Computed values

Task: estimate the DFT (PBEsol) result for In3PAs2 [I-4m2] (+3% biaxial strain in the (001) plane).
Answer: strain along the (001) plane normal -3.497 %

Task: estimate the DFT (r2SCAN) result for WMo₃N₂ [Imm2].
Answer: a-axis lattice constant 4.203 Å, b lattice parameter 4.240 Å, unit cell dimension c 8.173 Å, theoretical density 11.39 g/cm³ and average nearest-neighbor distance 2.115 Å

Task: estimate the hybrid DFT (HSE06) result for Sc₂O₂Se [I4/mmm] (at 15 GPa).
Answer: calculated electronic band gap 2.08 eV

Q: What does PBE+D3(BJ) give for CdHgPCl [Pmm2] (+2.4% biaxial strain in the (010) plane)?
A: The E(ε) − E(0) is 6.134 meV per atom and the ⟨σ∥⟩ (tension positive) is 1.407 GPa.

Q: What does MACE-MPA-0 (machine-learned potential) give for Al₄MgZnS₈ [F-43m]?
A: The ΔHf is -1.10 eV/atom.

Q: What does optB88-vdW give for LaIrSi3 [I4mm]?
A: The volume per atom is 18.6 Å³ per atom.
In the lab, it shows a volume of 17.99 Å³/atom (diffraction).

Q: What does DFT (PBE) give for LaYAl₂O₆ [R32] (-1.5% biaxial strain in the (0001) plane)?
A: The calculated electronic band gap is 4.51 eV.

Task: estimate the GLLB-SC result for Ge₃Si₃N₈ [Imm2] (+2% biaxial strain in the (001) plane).
Answer: effective mass of electrons 0.39 mₑ

Task: estimate the DFT (PBEsol) result for Ga5Al3N8 [P3m1] (+1% uniaxial strain along [1-100]).
Answer: ⟨ε⊥⟩ -0.243 %

Task: estimate the DFT (PBEsol) result for a two-dimensional crystal of GeC (+1.6% uniaxial strain along a shortest lattice vector, other dimensions held).
Answer: E(ε) − E(0) 5.349 meV per atom and 2D uniaxial stress σ (positive in tension) 2.514 N/m

Task: estimate the DFT (PBE) result for PbAl2HfO6 [Imm2].
Answer: calculated lowest direct band-gap energy E_dir 3.393 eV

Task: estimate the DFT (PBE) result for CdZnTe₂ [R3m] (on the lattice of MnZnTe2).
Answer: calculated electronic band gap 1.40 eV

Task: estimate the DFT-LDA result for η2-AlCu (-0.8% uniaxial strain along [100]).
Answer: calculated electronic band gap 0.00 eV
Experimentally, unstrained AlCu (C2/m) has a band gap of 0 eV (metallic, no gap).

Task: estimate the DFT (r2SCAN) result for Si [P6₃/mmc].
Answer: mean density of states in a window of roughly ±0.2 eV centred on EF 0.380 states/eV per atom

Task: estimate the DFT (PBE) result for Hf₃Zr₃O₂ [C2] (-2% biaxial strain in the (001) plane).
Answer: volume per atom 17.4 Å³ per atom

Task: estimate the SCAN result for TaW5N6 [P3m1] (on the lattice of TaNb5N6).
Answer: mean density of states in a window of roughly ±0.4 eV centred on EF 0.701 states/eV per atom